Calculations on cubic LaCoO3 (Pm-3m) (at 6 GPa) with PBE yield a mean density of states in a window of roughly ±0.2 eV centred on EF of 0.741 states/eV per atom, a spin polarization near EF of -76.33 % and a highest spin moment of any atom of 1.136 μ_B.
Calculations on TiCr3Al2C2 (P3m1) (uniaxial [11-20] strain of +2%) with PBEsol yield an a-axis length of 2.874 Å, a lattice parameter c of 12.75 Å, a theoretical density of 5.073 g/cm3, an avg. NN distance rNN of 2.132 Å, a shortest C–neighbor distance in the first coordination shell of 1.940 Å and a maximum distance from C to its first-shell neighbors of 2.069 Å.
Calculations on h-BN (P63/mmc) (-1.5% biaxial strain in the (0001) plane) with rev-vdW-DF2 yield a volume per atom of 8.7 A^3/atom. In experiments on unstrained BN (P63/mmc), the volume is 9.04 Å³/atom (diffraction).
With PBE, we obtain for ordered WS0.5Se1.5 (P3m1) (-2.4% (0001) biaxial strain) a theoretical Eg of 0.95 eV.
Calculations on CsHoMnSe3 (Cmcm) with PBE yield an a-axis length of 4.201 Å, a b lattice parameter of 16.25 Å and a lattice parameter c of 11.04 Å.
Calculations on Sr2MgWO6 (P4/mbm) with TPSS (remark: doubtful: it includes the strain energy of another functional's geometry) yield an E_f of -2.61 eV atom⁻¹.
Calculations on SiSSe (P3m1) with PET-OMat-S+D3(BJ) (machine-learned potential) yield a volume per atom of 19.8 A^3/atom.
With PBE+D3(BJ), we obtain for ordered Mo0.5W0.5Se2 (P-6m2) a theoretical density of 8.197 g/cm3, an avg. NN distance rNN of 2.533 Å, an a-axis length of 3.288 Å, a lattice parameter c of 12.89 Å and a Mo-site bond length averaged over the 6 nearest neighbours of 2.529 Å.